First-principles data

Task: estimate the r2SCAN result for WNbAl10 intermetallic (P312) (remark: doubtful).
Answer: density of states within about 0.4 eV of the Fermi energy 0.269 states/eV per atom

Task: estimate the r2SCAN result for Cu2CdSnO4 (P312).
Answer: density of states within about 0.4 eV of the Fermi energy 0.143 states/eV per atom

Q: What does LDA give for FeNiO2 (C2/m) (remark: doubtful)?
A: The density of states within about 0.4 eV of the Fermi energy is 0.804 states/eV per atom.

Task: estimate the PBEsol result for Fe5B2P (I4/mcm).
Answer: density of states within about 0.4 eV of the Fermi energy 0.938 states/eV per atom, spin polarization near the Fermi level -40.26 % and largest single-site spin moment (m_max) 1.755 μ_B
In the lab, it shows an ordered moment of 1.73 μB (tetragonal, for Fe, magnetization).

Q: What does PBE give for AuCu3Sn4 intermetallic (P-6m2) (+5.4% [1-100]/[0001] shear strain)?
A: The density of states within about 0.4 eV of the Fermi energy is 0.338 states/eV per atom.

Task: estimate the LDA result for rubidium yttrium chromium oxide (RbYCr2O6) (P4/mmm) (non-spin-polarized).
Answer: density of states within about 0.4 eV of the Fermi energy 0.625 states/eV per atom

Task: estimate the PBE result for hafnium tungsten vanadium oxide (HfWV2O8) (Cmmm) (opposite spins on successive (010) layers).
Answer: density of states within about 0.4 eV of the Fermi energy 0.548 states/eV per atom, largest single-site spin moment (m_max) 1.608 μ_B and total energy referenced to the ferromagnetically initialised calculation 36.13 meV per V atom

Q: What does PBEsol give for Ta3CN2 (Imm2) (+3% biaxial (001) strain at constant perpendicular cell length)?
A: The density of states within about 0.4 eV of the Fermi energy is 0.235 states/eV per atom, the energy relative to the unstrained structure is 45.14 meV/atom and the direction-averaged in-plane stress σip (positive for tension) is 19.71 GPa.

Q: What does r2SCAN give for chromium tin oxide (Cr3SnO8) (C2/m)?
A: The density of states within about 0.4 eV of the Fermi energy is 0.248 states/eV per atom, the spin polarization near the Fermi level is 99.99 % and the largest single-site spin moment (m_max) is 2.208 μ_B.

Task: estimate the PBEsol result for Mg2Cu intermetallic (P6222).
Answer: density of states within about 0.4 eV of the Fermi energy 0.330 states/eV per atom

Task: estimate the WC result for Bi2TaSbO10 (P4mm) (at 1.5 gigapascals).
Answer: density of states within about 0.4 eV of the Fermi energy 0.378 states/eV per atom

Q: What does PBEsol give for GaAlNAs (Pmc21)?
A: The density of states within about 0.4 eV of the Fermi energy is 0.075 states/eV per atom and the energy relative to the ordered Pm structure is -9.061 meV/atom.

Q: What does PBE give for Ir3LaGeSi (P6/mmm) (-3% (0001) biaxial strain) (remark: doubtful)?
A: The density of states within about 0.4 eV of the Fermi energy is 0.319 states/eV per atom.

Task: estimate the PBEsol result for hafnium zirconium niobium nitride (HfZr3Nb2N6) (P3m1) (+1% (0001) biaxial strain).
Answer: density of states within about 0.4 eV of the Fermi energy 0.375 states/eV per atom and direction-averaged in-plane stress σip (positive for tension) 4.589 GPa

Q: What does PBEsol give for Y3Pt2Ga9 (Immm) (+1% biaxial strain in the (100) plane)?
A: The density of states within about 0.4 eV of the Fermi energy is 0.337 states/eV per atom.

Task: estimate the r2SCAN+rVV10 result for Ga3B3N5As (P3m1) (+1.5% biaxial (0001) strain at constant perpendicular cell length).
Answer: density of states within about 0.4 eV of the Fermi energy 0.100 states/eV per atom, energy relative to the unstrained structure 5.850 meV/atom and direction-averaged in-plane stress σip (positive for tension) 6.639 GPa